Al₆AsSb₅ (Pmm2, no. 25); PET-OMat-S (machine-learned potential); bulk modulus: 51 GPa
CaIrPb2 (Cmcm), +1% biaxial strain in the (001) plane; r2SCAN; longest distance from Ir to its first shell of neighbours: 3.309 Å; strain normal to the (001) plane: -1.339 %
Ga₄PAsSb₂ (Amm2, no. 38), at a pressure of 1.5 GPa; PBEsol (remark: doubtful: the gap is so narrow that the bands may be crossed or inverted); theoretical band gap: 0.04 eV
Ca₂Al₂O₅ (Ima2, no. 46), at a pressure of 4 GPa; HSE06; volume: 11.0 Å³/atom
LuAsO3 (R3m); r2SCAN; shear modulus (Hill average): 25.62 GPa; Young's modulus (Hill average): 69.67 GPa; elastic constant C11: 165.6 GPa; elastic constant C12: 104.2 GPa; elastic constant C13: 56.80 GPa
double perovskite Sr₂CuWO₆; r2SCAN; volume: 12.5 Å³/atom; vs expt.: volume = 12.40 Å³/atom (diffraction)
La3Y2LuO9 (P3m1), -2.25% biaxial strain in the (10-10) plane; PBEsol; volume: 14.3 Å³/atom
stannite-type Cu₂CdSnSe₄, -3% strain applied along the [100] axis; PBEsol; volume: 23.9 Å³/atom; vs expt.: unstrained Cu2CdSnSe4 (I-42m): volume = 24.26 Å³/atom (diffraction)
Rh₂MnIn (P4/mmm, no. 123); r2SCAN+SOC; density of states within about 0.2 eV of the Fermi level: 0.407 states/eV per atom; largest spin moment on one atom: 3.980 μB; largest orbital moment on one atom, in size: 0.013 μB
Rh₂GaAs (Pmc2₁, no. 26); MACE-MPA-0 (machine-learned potential); bulk modulus: 136 GPa
CeSn (I4₁/amd, no. 141); HSE06 (remark: doubtful: the run may have ended in a false, metastable or unconverged electronic or spin state); formation energy: -0.73 eV/atom
CuV₂O₆ (Amm2, no. 38); HSE06; theoretical band gap: 3.45 eV
Li6TaBiO8 (Fmm2), -3% uniaxial strain along [010]; M06-HF; theoretical band gap: 10.16 eV
CrFBr₂ (Immm, no. 71); HSE12; theoretical band gap: 2.91 eV
Nb2Co3Al (P4/mmm), +3% biaxial strain in the (110) plane; OFR2; density of states within about 0.2 eV of the Fermi level: 0.881 states/eV per atom
MgLa₂Cu₃Al₄ (P4̄m2, no. 115), under biaxial strain of -3.6% in the (100) plane; r2SCAN; volume: 19.0 Å³/atom
Mn₃B₄ (Immm, no. 71), (100) biaxial strain, ε∥ = -2.4%, ε⊥ = 0; PBEsol; mean distance to the nearest neighbour: 1.874 Å; shortest distance from B to its first shell of neighbours: 1.670 Å; longest distance from B to its first shell of neighbours: 1.724 Å
1T-SiTe₂, +1.5% strain applied along the [112̄0] axis; BEEF-vdW; volume: 29.5 Å³/atom
BaMgCu (P4/nmm); r2SCAN; bulk modulus: 15 GPa
GaAlPSb (P4̄m2, no. 115); WC; mean electron effective mass: 0.09 m_e
KSeO4 (P-1), +1.5% uniaxial strain along [100]; PET-MAD-S 1.6 (machine-learned potential); energy relative to the unstrained cell: 0.194 meV/atom; uniaxial stress, positive in tension: 0.241 GPa
C₆H₈N₂Te₂ (P2₁/c, no. 14), at a pressure of 4.5 GPa; rVV10; theoretical band gap: 0.00 eV
MnFe₅PtCo (Amm2, no. 38), at a pressure of 2.5 GPa; PBEsol; longest distance from Mn to its first shell of neighbours: 3.006 Å; change in volume: -1.260 %
Ga8C4S2TeSe (Imm2); PET-OMAD-S (machine-learned potential); volume: 14.2 Å³/atom
C10H4N4S4 (P21/c); r2SCAN+D3(BJ); formation energy: 0.09 eV/atom
LuCo₂Ga₂ (I4/mmm, no. 139); r2SCAN; volume: 15.4 Å³/atom
CaMgCu₂As₂ (P3̄m1, no. 164); r2SCAN; volume: 18.1 Å³/atom
ReWSe₄ (P3̄m1, no. 164); LDA (remark: doubtful: it includes the strain energy of another functional's geometry); formation energy: -0.35 eV/atom
MoP (P6₃/mmc, no. 194), under biaxial strain of +2% in the (0001) plane; PBEsol; lowest optical phonon at the zone centre (negative if imaginary): 174.7 cm⁻¹
NpAs₂ (Cmce, no. 64); PBEsol; volume: 20.4 Å³/atom; vs expt.: NpAs2 (P4/nmm): volume = 20.95 Å³/atom (diffraction)
wurtzite MnS, uudd state; PBEsol; mean distance to the nearest neighbour: 2.397 Å
Ba₅V₅O₁₄ (P3̄m1, no. 164), at a pressure of 4 GPa; PBEsol; theoretical band gap: 0.00 eV